Calculated properties

crystal & space group & case & theory & V/N [Å³ per atom] & experiment \\
\hline
monoclinic Na$_2$AcYS$_4$ & P2/m & at p = 4.5 GPa & r2SCAN+SOC & 22.9 & - \\
WC-type tungsten mononitride & - & - & LDA & 9.8 & volume = 10.23 Å³/atom (diffraction) \\